First-principles data

When Mo₃N₂(10-11) surface [R-3m] (9.8 Å film) is calculated with r2SCAN+rVV10, the average DOS within approximately ±0.2 eV of the Fermi level is 0.572 states/eV per atom.
We ran SG4 on Y₃CBi(100) surface [P4/mbm] (10.3 Å film) and found that its average DOS within approximately ±0.2 eV of the Fermi level is 0.855 states/eV per atom.
When Hf₂GaN(11-20) surface [R-3m] (9.5 Å film) is calculated with PBEsol, the average DOS within approximately ±0.2 eV of the Fermi level is 0.401 states/eV per atom.
We ran LDA on full-Heusler TiCo₂Sn and found that its average DOS within approximately ±0.2 eV of the Fermi level is 0.899 states/eV per atom, its mean magnitude of the group velocity on the Fermi surface is 1.889 10⁵ m/s, its spin polarisation of the electronic states near the Fermi level is -16.95 % and its max. atomic spin moment m_s is 0.785 μB. Experimentally, it has an ordered moment of 1.03 μB (for Co, Moment per Co).
When Nb₅S₄(101) surface [I4/m] (9.3 Å film) is calculated with r2SCAN+SOC, the average DOS within approximately ±0.2 eV of the Fermi level is 0.586 states/eV per atom.
We ran HISS+SOC on IrPtSi(110) surface [F-43m] (9.9 Å film) and found that its average DOS within approximately ±0.2 eV of the Fermi level is 0.282 states/eV per atom.
We ran LDA on Li2BaMg2Si2 [R-3m] and found that its average DOS within approximately ±0.2 eV of the Fermi level is 0.140 states/eV per atom.
We ran HSE06 on post-perovskite CaIrO₃ (remark: doubtful) and found that its average DOS within approximately ±0.2 eV of the Fermi level is 0.143 states/eV per atom and its max. atomic spin moment m_s is 0.548 μB.
We ran r2SCAN on Ir₂CoGe₄(001) surface [C2/m] (11.1 Å film) and found that its average DOS within approximately ±0.2 eV of the Fermi level is 0.468 states/eV per atom.
When La₂Rh₂Au [Cmmm] is calculated with r2SCAN+SOC, the average DOS within approximately ±0.2 eV of the Fermi level is 0.603 states/eV per atom.
We ran r2SCAN on the (0001) surface of NiCu2 [P-3m1] (12.2 Å film) and found that its average DOS within approximately ±0.2 eV of the Fermi level is 0.574 states/eV per atom.
When L21 Rh₂NiSn(110) surface (6.5 Å film) is calculated with optPBE-vdW, the average DOS within approximately ±0.2 eV of the Fermi level is 1.078 states/eV per atom, the spin polarisation of the electronic states near the Fermi level is -48.52 % and the max. atomic spin moment m_s is 0.763 μB.
We ran LDA on Y₂C electride(11-20) surface (8.9 Å film) and found that its average DOS within approximately ±0.2 eV of the Fermi level is 0.951 states/eV per atom.
We ran MS-PBEl on TaSn2Se6 [C2/m] and found that its average DOS within approximately ±0.2 eV of the Fermi level is 0.196 states/eV per atom.
We ran PBEsol on Pd₄Ni₅(100) surface [I4/mmm] (7.8 Å film) and found that its average DOS within approximately ±0.2 eV of the Fermi level is 1.636 states/eV per atom, its spin polarisation of the electronic states near the Fermi level is -73.46 % and its max. atomic spin moment m_s is 0.884 μB.
We ran PBEsol on a film, in (001) orientation, of VFe₂Pt₂ (about 8 Å thick ({110} on the underlying tetragonal axes), with Ni for the outermost Pt) (remark: doubtful) and found that its average DOS within approximately ±0.2 eV of the Fermi level is 1.265 states/eV per atom, its spin polarisation of the electronic states near the Fermi level is -33.77 % and its max. atomic spin moment m_s is 2.611 μB.
When FeAl₅(001) surface [Pmma] (6.9 Å film) is calculated with PBEsol, the average DOS within approximately ±0.2 eV of the Fermi level is 0.574 states/eV per atom.
When a (001) film of HfTaSi (about 7 Å thick (on the ordered crystal's own axes), with Zr for the outermost Hf) is calculated with LDA, the average DOS within approximately ±0.2 eV of the Fermi level is 0.682 states/eV per atom.
When the (001) surface of RuBiO4 [P21/c] (7.3 Å film) is calculated with r2SCAN, the average DOS within approximately ±0.2 eV of the Fermi level is 0.519 states/eV per atom.
When Pd₃CuGa₂(110) surface [P4/mmm] (8.9 Å film) is calculated with PBEsol, the average DOS within approximately ±0.2 eV of the Fermi level is 0.389 states/eV per atom.
When a film, in (001) orientation, of CoCr₂Te₄ (about 12 Å thick (on the ordered crystal's own axes)) is calculated with MVS, the average DOS within approximately ±0.2 eV of the Fermi level is 0.473 states/eV per atom, the spin polarisation of the electronic states near the Fermi level is 44.38 % and the max. atomic spin moment m_s is 3.678 μB.
When the (100) surface of ZrNb2C2 [Immm] (8.1 Å film) is calculated with r2SCAN+SOC, the average DOS within approximately ±0.2 eV of the Fermi level is 0.560 states/eV per atom.
We ran PBEsol on BaYBi(100) surface [I4/mmm] (4.9 Å film) and found that its average DOS within approximately ±0.2 eV of the Fermi level is 1.772 states/eV per atom.
When Nb₄C₂SiGe(11-20) surface [P-6m2] (6.4 Å film) is calculated with PBEsol (remark: doubtful), the average DOS within approximately ±0.2 eV of the Fermi level is 0.563 states/eV per atom.